Simulation summary

mBEEF run on Al2Ca3O6 (I4/mmm) finished: hole eff. mass (directional harmonic avg.) = 1.072 mₑ
DFT-LDA run on BiMnO3 (Pm-3m) finished: D(E) averaged from about 0.2 eV below to about 0.2 eV above E_F = 0.266 states/eV per atom, DOS spin polarization near E_F = -16.76 %, largest atomic spin magnetic moment = 3.563 μ_B; vs lab value: BiMnO3 (monoclinic perovskite, C2): ordered moment 3.2 μB (for Mn, 20 K, neutron powder diffraction)
MS-PBEl run on Mo2PtSe2Te4 (P-6m2), biaxial ε_∥ = -2%, (0001) plane finished: D(E) averaged from about 0.2 eV below to about 0.2 eV above E_F = 0.358 states/eV per atom
DFT (PBEsol) run on Si6VW2 (Immm), -0.8% [100] uniaxial strain finished: volume per atom = 13 Å³/atom
BEEF-vdW run on Li4O4Pt (I4/m) (remark: doubtful: it relaxed to a cell whose proportions differ from the given one's by over 8%) finished: volume per atom = 11 Å³/atom
BEEF-vdW run on Co3Pt2 (P-3m1) finished: D(E) averaged from about 0.2 eV below to about 0.2 eV above E_F = 0.934 states/eV per atom, DOS spin polarization near E_F = -41.34 %, largest atomic spin magnetic moment = 1.832 μ_B
r2SCAN meta-GGA run on Y5O7 (C2/m), +3% uniaxial strain along [010] finished: calculated band gap E_g = 0.0 eV
SevenNet-l3i5 (machine-learned potential) run on Co8Cu4HfNb3 (Pm-3m) finished: volume per atom = 13 Å³/atom
MACE-MPA-0 (machine-learned potential) run on CrMo6Ta (Cm) finished: S-wave velocity of the polycrystalline material = 3.096 km s⁻¹, Debye temperature from elastic constants = 414.4 K
r2SCAN meta-GGA run on 1T-PdSe2 finished: power reflection coefficient at 589 nm = 73.21 %, optical constant n at 589 nm = 2.592, extinction coefficient κ (λ = 589 nm) = 5.079, optical constant n at 193 nm = 1.397, extinction coefficient κ (λ = 193 nm) = 0.765
DFT (PBEsol) run on AsO16P2SbSc4 (Immm), -2.4% [010] uniaxial strain finished: strong-absorption edge at α = 10 × 10⁴ cm⁻¹ = 4.526 eV, power reflection coefficient at 589 nm = 15.39 %, optical constant n at 589 nm = 2.288, extinction coefficient κ (λ = 589 nm) = 0.082, optical constant n at 193 nm = 2.205, extinction coefficient κ (λ = 193 nm) = 0.828
r2SCAN+rVV10 run on C11b AlCr2, +2% [100] uniaxial strain finished: calculated band gap E_g = 0.0 eV
HSE06 hybrid DFT run on MnFe2Pt9 (P4/mmm) (remark: not the ground state) finished: magnetic moment = 1.3 Bohr magnetons per atom
r2SCAN meta-GGA run on Au2Ba3P4Zn2 (P-3m1), under 4 GPa finished: calculated band gap E_g = 0.0 eV
HSE06 hybrid DFT run on AsCd6Na3P5Rb3 (P31m) finished: volume per atom = 27 Å³/atom
PBEsol+DMFT run on Cu2IrNi (I4/mmm), biaxially strained by -2.4% in the (100) plane, cell otherwise fixed finished: largest lasting magnetic moment of any d shell in the paramagnetic regime = 0.236 μ_B, largest unscreened (instantaneous) d-shell local moment = 1.017 μ_B, effective mass enhancement = 1.291
r2SCAN meta-GGA run on ZnInGeAs3 (Cm), +3% biaxial strain in the (001) plane finished: volume per atom = 25 Å³/atom
DFT (PBEsol) run on As2BiNi2Sb (P21) finished: volume per atom = 18 Å³/atom
MACE-MPA-0 (machine-learned potential) run on Nb4Mo2Co7 (R3m), +1.2% biaxial strain in the (0001) plane finished: volume per atom = 14 Å³/atom
DFT (PBEsol) run on Ba2BrKO6 (R-3) finished: conduction-band effective mass = 0.66 mₑ
MACE-MPA-0 (machine-learned potential) run on CuNi2PtTi4 (P4mm), using the PtNi2CuAl4 cell parameters finished: elastic modulus C11 = 217.0 GPa, elastic modulus C12 = 256.9 GPa, elastic modulus C13 = 258.2 GPa, elastic modulus C33 = 261.1 GPa, elastic modulus C44 = 89.81 GPa
rMS-RPBEl run on Pb2Ta (Fddd) finished: D(E) averaged from about 0.4 eV below to about 0.4 eV above E_F = 0.536 states/eV per atom
HSE06+D3 run on C6H8N10O10 (P-1) finished: unit-cell edge length a = 6.683 Å, cell length b = 6.758 Å, lattice parameter c = 8.186 Å, calculated density = 1.841 g cm⁻³, average nearest-neighbor distance ⟨d_NN⟩ = 1.202 Å, shortest H–neighbor distance in the first coordination shell = 1.020 Å; vs lab value: a = 6.713, b = 6.77, c = 8.138 Å (173 K, X-ray diffraction, on the paper's own axes)
r2SCAN meta-GGA run on Mg2Sb3V (Cmcm) (remark: doubtful: a missing or small moment may come from starting with too little spin, or none) finished: volume per atom = 27 Å³/atom